compound, symmetry, case, functional, result, measured
Au2Al3Pb, P-3m1, (0001) surface, r²SCAN, WF 3.91 eV, -
BaFeO3, R3m, -, r2SCAN+U, total magnetic moment per atom 0.00 μB/atom, "BaFeO3 (cubic perovskite, Pm-3m): saturation moment per atom 0.7 μB (powder, in a saturating field, magnetisation)"
MgAl₂SnN₄, "Pmn2₁, orthorhombic", -, r²SCAN, formation energy from the elements -1.04 eV/atom, -
Co₂Zn₁₁, "I-43m, cubic", -, r²SCAN, average volume per atom 13.3 Å³ per atom, "volume 13.86 Å³/atom (296 K, diffraction)"